Calculated properties

Compound; Space group; Case; Method; Remark; Average volume per atom [Å³/atom]; experiment
Au1 Ta1; P4/mmm, no. 123; -; r2SCAN; -; 17.3; -
C24H15F6O8SbS8; P-1, no. 2; -; rVV10; -; 11.6; -
Ba2 Br6 Sr1; P-62m, no. 189; -; SevenNet-l3i5 (machine-learned potential); -; 33.6; -
Au1 Sb1 Sn1; C2, no. 5; -; r2SCAN; -; 28.8; -
Al2 Cu1 Pt1 Ti2; P-6m2, no. 187; -1.6% strain applied along the [1-100] axis; r2SCAN; -; 14.9; -
Pb2SnHf3O9; P4/mmm; -; PBEsol; -; 13.8; -
K1 Na2 P1; R3m, no. 160; -; PET-MAD-S 1.6 (machine-learned potential); -; 30.8; -
O6 Te1 W1; Cmmm, no. 65; under biaxial strain of +1.6% in the (100) plane; r2SCAN; -; 15.0; -
B4 Co1 Fe2 La2 Pt1; C222, no. 21; -1.5% strain applied along the [001] axis; PET-MAD-S 1.6 (machine-learned potential); -; 14.0; -
chalcopyrite CuBSe2; I-42d, no. 122; at 12 GPa; PBEsol; -; 15.1; -
NbTi4Mo5; P4/mmm; -; r2SCAN; -; 15.9; -
hafnium diselenide (HfSe2); R-3m, no. 166; -; r²SCAN+D3(BJ); -; 25.7; -
Ga3B3N4P2; P3m1; -; rev-vdW-DF2; -; 11.2; -
Ca1 Cu2 Sn2; Cmcm, no. 63; -; r²SCAN-L; -; 21.7; -
As2 Bi1 Sb3 Y6; C2/m, no. 12; under biaxial strain of -0.5% in the (001) plane; r2SCAN; -; 28.2; -
C7H8S; P2_1, no. 4; at 6 GPa; rVV10; -; 8.0; -
Ge1 Ru3 Si2 Ta3; P-62m, no. 189; -; r2SCAN; -; 14.9; -
Al1 Co3 Ru3; R3m, no. 160; -; PET-OMat-S (machine-learned potential); not the ground state; 12.8; -
Y2H2BrI3; P-6m2; P3m1 order with 15% unlike pairs; r²SCAN+D3(BJ); -; 25.5; -
Hg2 S4 Se1 Zn3; I-4m2, no. 119; -; r2SCAN; -; 22.6; -
C1 Si3 Sn4; Amm2, no. 38; under biaxial strain of +1% in the (001) plane; PBEsol; -; 24.2; -
tantalum diarsenide (TaAs2); C2/m, no. 12; -; MS-B86bl; -; 17.8; -
Cu3 Mo1 Te4; P-43m, no. 215; -; r2SCAN; -; 25.6; -
ordered BeS0.5Se0.5; I-42d, no. 122; under biaxial strain of -2% in the (100) plane; PBEsol; -; 15.1; -
SnHgSe2; P4/mmm; -; r2SCAN; -; 25.2; -
TaW4MoAs6; P3m1; -0.8% uniaxial strain along [0001]; SevenNet-0 (machine-learned potential); -; 18.1; -
Ag1 I3; R-3m, no. 166; -; MS0; -; 39.7; -
As4 Hf5; I4/m, no. 87; -; r2SCAN; -; 22.4; -
K1 Lu2 O1 P2 Rb1; I4mm, no. 107; -; PBEsol; -; 24.1; -
Ir2 Mg1 Sn2; P-3m1, no. 164; -; PBEsol; -; 18.6; -
Nb8 Ni3 Pt1; C2/m, no. 12; -; HSE06; -; 15.6; -
body-centered cubic lanthanum; -; -; HSE06; -; 39.4; La (Fm-3m): volume 37.13 Å³/atom (diffraction)